## CuIn3Sb2Te2 [No. 115]
the study of doping limits (r2SCAN+rVV10, against HSE06's band edges) results
EC − EF at the n-type doping limit: -0.18 eV

## CaPd2P2(112) surface [No. 139]
RPBE results
CO adsorption energy using the revised PBE functional of Hammer, Hansen and Nørskov: -0.757 eV

## Zn35MnO36 [No. 156]
r2SCAN results
VB1–VB2 splitting at the VBM: 0.00 eV
minimum energy spacing between the highest and second-highest valence bands near the band edge: 0.00 eV
energy separation between the VBM and the opposite-spin valence band edge: 0.94 eV

## CeNb2N4 [No. 62]
r2SCAN results
E_f: -1.4 eV atom⁻¹

## Y2ZnSe4(210) surface [No. 227]
r2SCAN results
surface energy σ: 0.6 J/m^2

## Sc6SiS5(10-1) surface [No. 12]
r2SCAN results
remark: on (10−1), N next to Sc, H to Sc and Si
Ea(NH3* dissociation, r2SCAN): 1.12 eV
r2SCAN NH3(g) dissociative chemisorption barrier: 0.20 eV
r2SCAN final-state (FS) energy of NH3 split into neighbouring adsorbates: -0.37 eV
NH3 dissociation TS energy (r2SCAN): 0.199 eV

## Sr3Ga2O6 [I4/mmm], start: r²SCAN
G0W0 from r2SCAN results
minimum direct gap from r²SCAN-based G₀W₀: 4.17 eV
smallest vertical gap minus band gap by single-shot GW on r2SCAN orbitals: 0.74 eV

## K4Sn3Se8 [No. 68], neutral vacancy on the selenium sublattice, selenium chemical potential at its upper limit
r2SCAN results
formation energy E_f: 1.3 eV

## BaTi2O5(001) surface [No. 5]
r2SCAN results
remark: may be polar
surface energy σ: 1.5 J/m^2

## CsCu2Ti2Te8 [No. 8]
r2SCAN+rVV10 results
crystallographic density Dx: 5.74 g/cm³
energy relative to the most stable decomposition products: 1 meV/atom
atomisation energy per atom: 3.60 eV atom⁻¹
DOS(EF): 0.22 per eV per atom

## Mg8V5O16 [No. 12]
r2SCAN+U results
crystallographic density Dx: 4.03 g/cm³
energy relative to the most stable decomposition products: 104 meV/atom

## Cs4BaI6(01-12) surface [No. 167]
r2SCAN results
surface energy σ: 0.1 J/m^2

## Sc3Cu4Si4 [No. 71], temperature: 1200
PET-MAD, by classical dynamics at 300 K results
linear expansion coefficient α at room temperature from uMLIP molecular dynamics: 13.6 ×10⁻⁶ K⁻¹

## marcasite-type RuSb2 [Pnnm]
r2SCAN+rVV10 results
E_f: -0.3 eV atom⁻¹
observed: formation enthalpy -50.4 kJ/mol (give or take 0.016, by direct synthesis calorimetry)

## Au7Hg(111) surface [No. 225]
r2SCAN+rVV10 results
surface energy σ: 1.1 J/m^2

## CaBi2Se4(0001) surface [No. 166]
the study of adsorption in HSE06 (starting from r2SCAN's structures) results
hybrid-DFT (HSE06) adsorption energy for *O: 2.54 eV
hybrid-DFT (HSE06) adsorption energy for *S: 1.27 eV
oxygen adsorption energy minus sulfur adsorption energy with the HSE06 hybrid functional: 1.27 eV

## Sr4CaO5 [No. 87]
r2SCAN results
net magnetization: 0.0 μB per atom

## orthorhombic HoRhO3(102) surface
r2SCAN results
surface energy σ: 2.1 J/m^2

## SrCa7Mg4O12 [P3m1]
revTPSS results
crystallographic density Dx: 3.60 g/cm³

## Ta3Ga2 [No. 213]
r2SCAN results
crystallographic density Dx: 13.77 g/cm³
energy relative to the most stable decomposition products: 143 meV/atom
atomisation energy per atom: 6.13 eV atom⁻¹
DOS(EF): 0.52 per eV per atom

## AgInSe2 [No. 166]
r2SCAN+rVV10 results
incompressibility: 72 GPa
observed: AgInSe2 (chalcopyrite, I-42d): bulk modulus 42 GPa

## SrCuSF [No. 129]
r2SCAN results
incompressibility: 74 GPa

## TlAs [P63mc]
r2SCAN+rVV10 results
net magnetization: 0.0 μB per atom

## CsCuTe3 [C2/c], wavelength: 589
HSE06 with independent particles, at long wavelengths results
HSE06 independent-particle refractive index in the long-wavelength limit: 2.82
long-wavelength birefringence in the independent-particle approximation with HSE06 bands: 0.897

## Ba24Sn7RuO40 [C2]
r2SCAN results
incompressibility: 45 GPa

## KSnAs [P63mc]
r2SCAN+rVV10 results
crystallographic density Dx: 4.15 g/cm³
energy relative to the most stable decomposition products: -37 meV/atom
atomisation energy per atom: 2.97 eV atom⁻¹

## inverse spinel NiFe2O4(013) surface [No. 74]
r2SCAN+U results
remark: may be polar
surface energy σ: 1.7 J/m^2

## CaZn2As2 [No. 164]
r2SCAN+rVV10 results
E_f: -0.8 eV atom⁻¹

## BaCuSF [P4/nmm]
r2SCAN+rVV10 results
incompressibility: 71 GPa

## SrEr2O4 [No. 62]
r2SCAN results
atomic volume: 14 Å³ per atom

## Hf3FeCo8 [R3m]
r2SCAN results
crystallographic density Dx: 11.19 g/cm³
energy relative to the most stable decomposition products: 47 meV/atom
atomisation energy per atom: 5.35 eV atom⁻¹
DOS(EF): 0.65 per eV per atom

## Hf4AlC2N [No. 194]
HSE06 results
calculated energy band gap: 0.0 eV